First-principles data

1. delafossite CuTaN2 (R-3m): DFT-HSE06 calculated band gap 1.52 eV; vs experiment: band gap = 1.5 eV (delafossite, powder, diffuse reflectance)
2. potassium permanganate (P-4, #81): DFT-PBE formation energy -1.54 eV per atom; vs experiment: KMnO4 (Pnma): formation enthalpy = -837.2 kJ/mol (298.15 K)
3. BaB<sub>2</sub>O<sub>3</sub>F<sub>2</sub> (Pnc2, #30): DFT-HSE06 calculated band gap 8.70 eV
4. Li<sub>2</sub>Fe<sub>2</sub>WO<sub>8</sub> (P1, #1): r2SCAN+U magnetic moment 0.00 μB per atom